DFT results

compound  space group  system  experimental value  functional  result
LaY  R3m, rhombohedral  neutral vacant lanthanum site (site 1 of 3), supercell size: 24 atoms  -  DFT (PBE)  N(E) within ~0.4 eV of EF 1.639 states/eV per atom
FeAl  Pm-3m, cubic  -  band gap = 0 eV (metallic, no gap)  DFT (LDA)  computed energy gap 0.00 eV